Simulation summary

rock-salt barium selenide was studied in PET-OMat-S+D3(BJ) (machine-learned potential) (remark: without LO-TO splitting), where its highest zone-center phonon frequency equals 107 cm-1. When BaSe (Fm-3m) is measured, the highest zone-centre phonon is 100 cm⁻¹ (infrared reflection TO mode).
NiTi2 (Fm-3m) was studied in PBEsol (remark: without LO-TO splitting), where its highest zone-center phonon frequency equals 259 cm-1.
Within PET-MAD-S 1.6 (machine-learned potential), B3PAs2 (Imm2) (+0.8% biaxial strain in the (100) plane) (remark: without LO-TO splitting) is found to have a highest zone-center phonon frequency of 741 cm-1.
B11 TiAg (#129) (+1.5% [100] uniaxial strain, lateral dimensions fixed) was studied in PBEsol (remark: without LO-TO splitting), where its highest zone-center phonon frequency equals 297 cm-1.